crystal; space group; case; theory; remark; result; experiment
tetragonal ordered ZnS₀.₅Se₀.₅; P4̄m2, #115; -; GGA-PBE; -; V/N 21.8 A^3/atom; -
chalcopyrite-type ZnGeP₂; -; +1% uniaxial strain along [001]; optB88-vdW; -; calculated E_gap 1.00 eV; unstrained ZnGeP2 (I-42d): band gap 2.0 eV (single crystal, absorption edge and electroreflectance)
demicheleite-(Cl) (BiSCl); Pnma; -; PBE+D3(BJ); -; "lattice parameter along the a axis 7.779 Å; cell parameter along the b axis 3.987 Å; c 9.779 Å; ρ_calc 6.055 g/cm³; mean distance to the closest neighbouring atom 2.730 Å"; a = 7.75, b = 3.994, c = 9.976 Å (powder X-ray diffraction, on the paper's own axes), density 6.04 g/cm³ (298 K, X-ray)
Hf3ZrCN3; Pmm2; -2% biaxial strain in the (001) plane; GGA-PBEsol; -; "electronic density of states near the Fermi level (within about 0.2 eV) 0.270 states/eV per atom; E(ε) − E(0) 17.75 meV atom⁻¹; average in-plane normal stress (+ tensile, − compressive) -12.37 GPa"; -
hexagonal Mo₃PtS₈; P6̄m2, #187; -; PBE+D3(BJ); -; enthalpy of formation -0.70 eV/atom; -
rhombohedral CoAg₃; R3̄m, #166; -; MACE-MPA-0 (machine-learned potential); -; "isotropic shear modulus μ (Hill approximation) 31.78 GPa; Hill-averaged Young's modulus 86.10 GPa; elastic constant C11 170.1 GPa; elastic constant C12 88.84 GPa; elastic constant C13 56.58 GPa; elastic constant C33 152.2 GPa"; -
orthorhombic FePtPdNi; Pmm2, #25; -; MACE-MPA-0 (machine-learned potential); -; "isotropic shear modulus μ (Hill approximation) 84.76 GPa; Hill-averaged Young's modulus 222.8 GPa; Hill-averaged Poisson ratio 0.315; longitudinal sound velocity v_l (polycrystalline) 4.997 km/s; polycrystalline shear wave velocity 2.599 km/s; Θ_D (elastic) 361.3 K"; -
tetragonal FeCl₂; P4₂/mnm, #136; -2.4% biaxial strain in the (001) plane; GGA-PBE; not the ground state; perpendicular strain ε_⊥ along the (001) normal 2.267 %; -
orthorhombic Al₄P₂BiSb; Pmm2, #25; +1.2% uniaxial strain along [010]; MACE-MPA-0 (machine-learned potential); without LO-TO splitting; top zone-centre optical mode 357 cm-1; -
Pb5C3Ge2; P3m1; at 1 GPa; r²SCAN; -; V/N 23.3 A^3/atom; -
tetragonal WCoAs; P4/nmm, #129; -; GGA-PBE; -; total magnetic moment per atom 0.07 μB/atom; -
tetragonal TiHfCN; P4/mmm, #123; +1.6% uniaxial strain along [001], other dimensions held; r²SCAN; -; calculated E_gap 0.00 eV; -
cubic TlCaF₃; -; -; r²SCAN; -; incompressibility 59 GPa; -
tetragonal MoTi₃Nb₂N₆; P4/mmm, #123; on the lattice of HfTi3Nb2N6; r²SCAN; -; "mean distance to the closest neighbouring atom 2.143 Å; mean bond length between the Mo site and its 6 nearest neighbours 2.203 Å"; -
rhombohedral MgZn₂In₂O₆; R3m, #160; +2.4% biaxial strain in the (0001) plane; MACE-MPA-0+D3(BJ) (machine-learned potential); -; V/N 13.4 A^3/atom; -
NaSb2NbO6; P4mm; at 2 GPa; optB86b-vdW; -; harmonic average of the effective mass of holes over crystal directions 1.044 m0; -
trigonal ZrSSe; P3m1, #156; +2.4% uniaxial strain along [11-20], other dimensions held; PET-OMAD-S+D3(BJ) (machine-learned potential); -; lowest zone-center optical phonon frequency (negative if imaginary) 124.3 cm-1; -
cubic TiBi; Fm3̄m, #225; -; GGA-PBEsol; -; "ρ_calc 9.300 g/cm³; mean distance to the closest neighbouring atom 2.841 Å; lattice parameter along the a axis 5.682 Å; mean bond length between the Ti site and its 6 nearest neighbours 2.841 Å"; -
monoclinic CuIn₄; C2/m, #12; at 1.5 GPa; GGA-PBEsol; -; V/N 21.7 A^3/atom; -
rutile GeO₂; -; at 5 GPa; PET-OMat-S (machine-learned potential); -; elastic constant C44 144.5 GPa; GeO2 (P42/mnm) at ambient pressure: C44 161.5 GPa (single crystal, ultrasonics)
hexagonal MgB₂; -; +3% uniaxial strain along [1-100]; r²SCAN; without LO-TO splitting; top zone-centre optical mode 702 cm-1; -
tetragonal Ti₂CoCu; P4/mmm, #123; +2% uniaxial strain along [100], other dimensions held; revPBE; -; "electronic density of states near the Fermi level (within about 0.2 eV) 1.165 states/eV per atom; mean Fermi velocity ⟨v_F⟩ 2.627 10⁵ m/s"; -
monoclinic MgZn₃Se₂Te₂; Pm, #6; -; MACE-MPA-0 (machine-learned potential); -; V/N 27.6 A^3/atom; -
trigonal Sc₂BN₃; P3̄m1, #164; -; LAK; doubtful: it includes the strain energy of another functional's geometry; enthalpy of formation -0.77 eV/atom; -